When AlAgO2 (I-42d) is calculated with HISS, the calculated E_gap is 3.21 eV. Experimentally, AlAgO2 (Pna21) has a band gap of 2.83 eV.

When ScCuSSe (P3m1) (on the lattice of LuCuSSe) is calculated with HSE06, the calculated lowest direct band-gap energy E_dir is 2.365 eV.

We ran HSE06 on Ti2FeLiO6 (R3) (remark: not the ground state) and found that its a is 5.020 Å, its c-axis lattice parameter is 13.75 Å, its ρ is 4.223 g cm⁻³ and its mean nearest-neighbor separation is 1.887 Å.

When HgCdSb4S8 (C2/m) is calculated with vdW-DF-C09, the HgSb2S4–CdSb2S4 mixing energy (C2/m endmembers as reference) is 4.882 meV/atom.

We ran LDA on SnAl2Co2Si (Imma) and found that its net spin moment is 0.07 Bohr magnetons per atom.

We ran GGA-PBEsol on Ba2B2S5 (P1) and found that its bulk modulus K is 20 GPa.

We ran PET-OMAD-S (machine-learned potential) on w-AlN (biaxially strained by -1.6% in the (11-20) plane) and found that its cell volume per atom is 10.2 Å³/atom. When unstrained AlN (P63mc) is measured, the volume is 10.43 Å³/atom (diffraction).

We ran r²SCAN on Sr6AsN (C2/m) (uniaxial [100] strain of -2%) (remark: without LO-TO splitting) and found that its highest optical phonon frequency at Γ is 279 cm^-1.

We ran GGA-PBEsol on SnPdSb2 (Cmmm) and found that its E_form is -0.19 eV per atom.

We ran vdW-DF3-opt1 on Ga2Se3 (Cmc21) and found that its cell volume per atom is 23.1 Å³/atom. Experiment gives Ga2Se3 (Cc) a volume of 24.56 Å³/atom (diffraction).

When GaPdY2 (P4/mmm) is calculated with PBEsol+SOC (remark: doubtful: it includes the strain energy of another functional's geometry), the E_form is -0.74 eV per atom.

When SnSr3O4 (Amm2) is calculated with evGW0@r2SCAN, the calculated lowest direct band-gap energy E_dir is 3.511 eV.

We ran GGA-PBEsol on ZnMg4Te5 (R3m) (remark: without LO-TO splitting) and found that its highest optical phonon frequency at Γ is 284 cm^-1.

We ran HSE06 on ZnCdMg2S4 (Amm2) and found that its calculated lowest direct band-gap energy E_dir is 3.339 eV.

When Bi6O8S (R-3) is calculated with optPBE-vdW, the electron effective mass m* is 0.40 m_e.

We ran SevenNet-l3i5+D3(BJ) (machine-learned potential) on Zr2HfSiC4 (P3m1) (biaxially strained by +0.75% in the (11-20) plane) and found that its elastic strain energy is 1.119 meV/atom and its mean in-plane stress (negative in compression) is 1.641 GPa.

When HfAl2N (Immm) is calculated with GGA-PBEsol (remark: without LO-TO splitting), the highest optical phonon frequency at Γ is 468 cm^-1.

We ran HSE06 on InAl3O4 (Amm2) and found that its E_form is -2.18 eV per atom.

We ran HSE06 on RbLi2F3 (Immm) and found that its calculated lowest direct band-gap energy E_dir is 9.476 eV, its directional harmonic mean hole mass ⟨1/m_h*⟩⁻¹ is 2.209 m_e, its isotropic shear modulus μ (Hill approximation) is 18.40 GPa, its VRH Young's modulus is 48.98 GPa and its Poisson's ratio (Voigt–Reuss–Hill average) is 0.331.

We ran EAM (force field) on CuMoTi (P4/nmm) and found that its isotropic shear modulus μ (Hill approximation) is 67.00 GPa, its VRH Young's modulus is 173.4 GPa, its elastic constant C11 is 213.3 GPa, its elastic constant C12 is 112.7 GPa, its elastic constant C13 is 107.9 GPa and its elastic constant C33 is 185.6 GPa.

When GaAuNiLa (R3m) is calculated with r²SCAN, the density of states N(E) averaged over approximately E_F ± 0.2 eV is 0.590 states/eV per atom and the avg. Fermi velocity v_F is 4.767 10⁵ m/s.

We ran MS0 on Sr2SSe (R-3m) and found that its cell volume per atom is 29.5 Å³/atom.

We ran WC on GaMn (Cmcm) and found that its net spin moment is 1.42 Bohr magnetons per atom.

When VZrI6 (P-31m) (under 8 GPa) is calculated with PBEsol0 (remark: not the ground state), the net spin moment is 0.38 Bohr magnetons per atom.